{"formula": "MnB₂", "sg": "P6/mmm, #191", "case": "non-spin-polarized", "xc": "DFT (r2SCAN)", "cell volume per atom [A^3/atom]": 7.3, "observed": "MnB2 (P6/mmm): volume = 7.93 Å³/atom (diffraction)"}
{"formula": "GaHf₂", "sg": "I4/mcm, #140", "xc": "DFT-PBE", "cell volume per atom [A^3/atom]": 19.9, "observed": "volume = 19.74 Å³/atom (diffraction)"}
{"formula": "Hg₄NaAs₃", "sg": "R-3m, #166", "xc": "DFT (r2SCAN)", "cell volume per atom [A^3/atom]": 26.0}
{"formula": "Rb2PbAs2", "sg": "Ibam", "xc": "hybrid DFT (HSE06)", "cell volume per atom [A^3/atom]": 38.8}
{"formula": "CsTl₃CO₃Cl₂", "sg": "Pm, #6", "xc": "r²SCAN+rVV10", "cell volume per atom [A^3/atom]": 24.2}
{"formula": "Ir₄LaB₄", "sg": "P4₂/n, #86", "xc": "DFT-PBE", "cell volume per atom [A^3/atom]": 13.2, "observed": "volume = 12.99 Å³/atom (diffraction)"}
{"formula": "AlRh₈Ni₇", "sg": "P-42m, #111", "xc": "DFT (r2SCAN)", "cell volume per atom [A^3/atom]": 12.5}
{"formula": "H₂Si₂O₃", "sg": "I2₁3, #199", "xc": "DFT-PBE", "cell volume per atom [A^3/atom]": 22.9, "observed": "H2Si2O3 (R-3): volume = 12.80 Å³/atom (29 K, diffraction)"}
{"formula": "Ca₃B₂O₄F₄", "sg": "C2, #5", "xc": "r²SCAN+rVV10", "cell volume per atom [A^3/atom]": 12.1}
{"formula": "Pd₁₂Te₅", "sg": "I4/m, #87", "xc": "DFT (r2SCAN)", "cell volume per atom [A^3/atom]": 18.0}
{"formula": "PbGaIr₂Li₄", "sg": "I-42d, #122", "xc": "DFT-PBE", "cell volume per atom [A^3/atom]": 15.0}
{"formula": "W3Se2Br12", "sg": "C2/m", "xc": "r²SCAN+rVV10", "cell volume per atom [A^3/atom]": 29.0}
{"formula": "Mo₅B₂P", "sg": "I4/mcm, #140", "xc": "DFT (r2SCAN)", "cell volume per atom [A^3/atom]": 12.4}
{"formula": "VBa₂Si₂O₇Te", "sg": "Pba2, #32", "xc": "r²SCAN+U", "cell volume per atom [A^3/atom]": 15.9}
{"formula": "PbHfO3", "sg": "Pnma", "xc": "r²SCAN+rVV10", "cell volume per atom [A^3/atom]": 14.7, "observed": "PbHfO3 (Pbam): volume = 14.10 Å³/atom (100 K, diffraction)"}
{"formula": "AlZn₃Mn₄", "sg": "Im-3m, #229", "xc": "DFT (r2SCAN)", "cell volume per atom [A^3/atom]": 14.3}